Calculated properties

1. gamma-TeO2 (P212121): DFT (r2SCAN) (remark: without LO-TO splitting) highest phonon wavenumber at q = 0 (without LO–TO splitting) 812 1/cm; vs experimental value: TeO2 (P41212): highest zone-centre phonon 786 cm⁻¹ (at 85 K, by Raman scattering, on a single crystal)
2. gadolinium copper oxide (Gd2CuO4) (Cmce): DFT (r2SCAN) (remark: without LO-TO splitting) highest phonon wavenumber at q = 0 (without LO–TO splitting) 605 1/cm; vs experimental value: Gd2CuO4 (I4/mmm): highest zone-centre phonon 545 cm⁻¹ (single crystal, 300 K, infrared reflectance)
3. CoCN2 (P63/mmc): DFT (r2SCAN) (remark: without LO-TO splitting) highest phonon wavenumber at q = 0 (without LO–TO splitting) 2178 1/cm; vs experimental value: highest zone-centre phonon 2090 cm⁻¹ (powder, infrared absorption in KBr)
4. ScInS2 (R3m): DFT (r2SCAN) (remark: without LO-TO splitting) highest phonon wavenumber at q = 0 (without LO–TO splitting) 314 1/cm